{"compound": "gamma-brass (Cu5Zn8)", "method": "PBEsol", "cell volume per atom [Å3/atom]": 12.7, "measured": "volume = 13.46 Å³/atom (diffraction)"}
{"compound": "Cu3Au-type TiIr3", "method": "r2SCAN", "density [g cm⁻³]": 18.16, "cohesive energy per atom [eV per atom]": 7.30, "density of states at the Fermi energy [per eV per atom]": 0.669}
{"compound": "Tb5Zn4Tl", "space_group": "P4/mmm, no. 123", "system": "(110) facet", "method": "r2SCAN", "remark": "on (110), N next to Tb, H to Tb and Zn", "r2SCAN NH3* dissociation barrier [eV]": 0.94, "r2SCAN dissociative adsorption energy of NH3 (adjacent fragments) [eV]": -1.88, "DFT-r2SCAN transition-state energy for bond cleavage in NH3 [eV]": -0.126}
{"compound": "As8Se3S9", "space_group": "P-1, no. 2", "system": "(01-1) facet", "method": "DD-RSH-CAM, as a correction to r2SCAN+rVV10", "E_vac − E_VBM (DD-RSH-CAM) [eV]": 6.15, "E_vac − E_CBM (DD-RSH-CAM) [eV]": 4.65}
{"compound": "TaNi2Se2S", "space_group": "P21/m", "method": "r2SCAN+rVV10", "barrier height for layer gliding [meV/Å^2]": 3.73, "energy barrier for interlayer sliding at the more resistant gap if two exist [meV/Å^2]": 3.73}
{"compound": "FePd2Au", "space_group": "P4/mmm, no. 123", "system": "(102) facet, slab: large", "method": "RPBE", "remark": "relaxed again to a c axis 9% longer than its try's", "RPBE ΔE_ads(*O) [eV]": 0.28, "ΔE_ads(CO) at the RPBE level [eV]": -1.03, "E_ads(O) − E_ads(CO) (RPBE) [eV]": 1.311}
{"compound": "Heusler Co2FeGe", "space_group": "Fm-3m, no. 225", "system": "(110) facet", "method": "r2SCAN", "remark": "on (110), next to Co and Fe", "r2SCAN dissociative adsorption energy of NH3 (adjacent fragments) [eV]": -0.74}
{"compound": "Sc4In2O", "space_group": "I4/mmm, no. 139", "system": "(001) facet", "method": "r2SCAN+rVV10", "surface energy σ [J m-2]": 0.92}